Calculated properties

As measured, SiSe2 (Ibam) has a volume of 28.28 Å³/atom (diffraction).
Task: estimate the LDA result for silicon diselenide (C2/c) (remark: doubtful: it relaxed to a cell whose proportions differ from the given one's by over 8%).
Answer: cell volume per atom 26 Å³ per atom

Q: What does r²SCAN give for AlPt<sub>5</sub> (Cmmm)?
A: The cell volume per atom is 15 Å³ per atom.

Experiment gives NaAsS2 (P21/c) a volume of 23.00 Å³/atom (diffraction).
Task: estimate the r²SCAN result for NaAsS2 (Cc).
Answer: cell volume per atom 24 Å³ per atom

Measurements on InRh (Pm-3m) find a volume of 16.32 Å³/atom (diffraction).
Task: estimate the optB88-vdW result for CsCl-type InRh (Pm-3m).
Answer: cell volume per atom 17 Å³ per atom

When Cs2HfF6 (P-3m1) is measured, the volume is 19.65 Å³/atom (diffraction).
Task: estimate the r²SCAN result for cesium hexafluorohafnate (Fm-3m).
Answer: cell volume per atom 22 Å³ per atom

Task: estimate the LDA result for BaY2O4 (Fd-3m).
Answer: cell volume per atom 17 Å³ per atom

Q: What does LDA give for Al<sub>3</sub>As<sub>4</sub>GaIn<sub>2</sub>P<sub>2</sub> (Cm) (pressure: 2 GPa)?
A: The cell volume per atom is 23 Å³ per atom.

Task: estimate the r²SCAN result for RhSnTi (P6<sub>3</sub>/mmc).
Answer: cell volume per atom 17 Å³ per atom

Experimentally, LiO (P63/mmc) at ambient pressure has a volume of 8.37 Å³/atom (diffraction).
Q: What does PBEsol give for lithium peroxide (P-62m) (pressure: 9 GPa)?
A: The cell volume per atom is 7 Å³ per atom.

Task: estimate the PBEsol result for MgSe<sub>2</sub>TeZn<sub>2</sub> (Cm).
Answer: cell volume per atom 25 Å³ per atom

Q: What does r²SCAN give for Ta2RuRh (Fm-3m)?
A: The cell volume per atom is 16 Å³ per atom.

Q: What does r2SCAN+D3(BJ) give for ordered Al<sub>0.5</sub>In<sub>0.5</sub>SiS<sub>3</sub> (Cm)?
A: The cell volume per atom is 21 Å³ per atom.

Task: estimate the GFN1-xTB (tight binding) result for B<sub>3</sub>N<sub>2</sub>P (Cmcm).
Answer: cell volume per atom 11 Å³ per atom

Task: estimate the PET-OMat-S (machine-learned potential) result for Hf<sub>2</sub>WZr (P4/mmm).
Answer: cell volume per atom 21 Å³ per atom

Task: estimate the BEEF-vdW result for HfN<sub>3</sub>NbV (P312).
Answer: cell volume per atom 11 Å³ per atom

Q: What does BEEF-vdW give for AlAu<sub>2</sub>CaMg (I-4m2)?
A: The cell volume per atom is 22 Å³ per atom.